DFT-LDA run on CsN12Si6Ta3 (space group P-62m, hexagonal), compare: mixture finished: V_LDA = 12.63 Å³/atom, E_form calculated within the LDA = -1.400 eV per atom, maximum atomic moment m_max within the LDA = 0.00 Bohr magnetons
DFT-LDA run on HfIrSc2 (space group Cmcm, orthorhombic), compare: mixture finished: V_LDA = 19.48 Å³/atom, E_form calculated within the LDA = -0.530 eV per atom
DFT-LDA run on Ba5F12K2 (space group R-3m, rhombohedral), compare: mixture finished: V_LDA = 18.91 Å³/atom, E_form calculated within the LDA = -3.843 eV per atom
DFT-LDA run on monoclinic NiP2 (space group C2/c), compare: structure finished: V_LDA = 13.90 Å³/atom, E_form calculated within the LDA = -0.456 eV per atom; vs experiment: volume 14.59 Å³/atom (diffraction), formation enthalpy -30.9 kcal/mol, or -0.447 eV/atom (298 K)
DFT-LDA run on B6O12W (space group R-3, rhombohedral), compare: mixture finished: V_LDA = 10.21 Å³/atom, E_form calculated within the LDA = -2.575 eV per atom
DFT-LDA run on Nb13Co11Ge12 (space group Pm), compare: mixture finished: V_LDA = 13.71 Å³/atom, E_form calculated within the LDA = -0.523 eV per atom, maximum atomic moment m_max within the LDA = 0.00 Bohr magnetons
DFT-LDA run on Hg3Rh8Sc6 (space group P4/mmm, tetragonal), compare: mixture finished: V_LDA = 16.32 Å³/atom, E_form calculated within the LDA = -0.755 eV per atom
DFT-LDA run on Ni2P2U (space group I4/mmm, tetragonal), compare: structure finished: V_LDA = 13.22 Å³/atom, E_form calculated within the LDA = -0.820 eV per atom, maximum atomic moment m_max within the LDA = 0.79 Bohr magnetons
DFT-LDA run on L10 NiPt (space group P4/mmm), compare: elements finished: V_LDA = 12.45 Å³/atom, E_form calculated within the LDA = -0.078 eV per atom, maximum atomic moment m_max within the LDA = 0.29 Bohr magnetons; vs experiment: Pt0.5Ni0.5 (alloy, Fm-3m): formation enthalpy -9.264 kJ/mol (298 K, solid solution, from solid Pt and Ni)
DFT-LDA run on CeLaO2 (space group P-6m2, hexagonal), compare: mixture finished: V_LDA = 18.31 Å³/atom, E_form calculated within the LDA = -2.959 eV per atom, maximum atomic moment m_max within the LDA = 0.66 Bohr magnetons
DFT-LDA run on Ge3MnO24P6Sr2 (space group P-1, triclinic), compare: mixture finished: V_LDA = 11.51 Å³/atom, E_form calculated within the LDA = -2.505 eV per atom, maximum atomic moment m_max within the LDA = 4.11 Bohr magnetons
DFT-LDA run on Co3ErSi2 (space group Imma, orthorhombic), compare: mixture (remark: 4f levels left out) finished: V_LDA = 12.62 Å³/atom, E_form calculated within the LDA = -0.849 eV per atom
DFT-LDA run on Al6Be2CsO18ScV2 (space group R-3m, rhombohedral), compare: mixture finished: V_LDA = 10.87 Å³/atom, E_form calculated within the LDA = -3.158 eV per atom